First-principles data

When MnTe (Fm-3m) at ambient pressure is measured, the volume is 26.73 Å³/atom (diffraction). When MnTe (space group P63/mmc) (at 4 GPa) is calculated with DFT-PBEsol, the mean atomic volume is 19.0 Å3/atom. We ran GFN1-xTB (tight binding) on Al5P4Sb (space group Imm2) and found that its Hill-averaged shear modulus GH is 34.08 GPa, its Hill-averaged Young's modulus is 88.18 GPa, its Voigt-Reuss-Hill Poisson ratio ν_VRH is 0.294, its Vickers hardness HV from an empirical formula is 5.146 GPa, its longitudinal wave velocity of the polycrystalline aggregate is 6.366 km/s and its isotropic aggregate VS is 3.441 km/s. When GaSc2N3 (space group I4/mmm) (uniaxially strained by -2.4% along [001]) is calculated with DFT-PBEsol, the energy difference ΔE with respect to the unstrained lattice is 6.173 meV/atom and the uniaxial tensile stress (negative in compression) is -7.754 GPa. We ran DFT-r2SCAN on a nanosheet of Pb2SSe (uniaxial strain εyy = -2%, y in-plane and ⊥ shortest lattice vector) and found that its energy difference ΔE with respect to the unstrained lattice is 1.443 meV/atom and its uniaxial stress as force per unit width (positive for tension) is -0.504 N/m. We ran AM05 on Ti3C2Ge (space group P63/mmc) and found that its electronic density of states near the Fermi level (within about 0.4 eV) is 0.305 states/eV per atom. When SnSSe (space group P63mc) (biaxially strained by +1.6% in the (0001) plane) is calculated with PBE+D3(BJ) (remark: without LO-TO splitting), the ω_max(Γ) is 305 cm⁻¹. We ran PBE+D3(BJ) on Pt2S2SeTe (space group Pm) and found that its mean atomic volume is 19.3 Å3/atom. When a sheet of VTe2 is calculated with DFT (LDA), the largest local spin magnetic moment μ_spin is 0.504 Bohr magnetons.